Simulation summary

Crystal & Symmetry & Theory & Remark & Average volume per atom [Å³ per atom] & experiment \\
\hline
InTe & R3m & LDA & - & 34.2 & InTe (Fm-3m): volume 29.22 Å³/atom (diffraction) \\
CoPtAl & P3m1 & EAM (force field) & doubtful: it relaxed to a cell whose proportions differ from the given one's by over 8% & 13.9 & - \\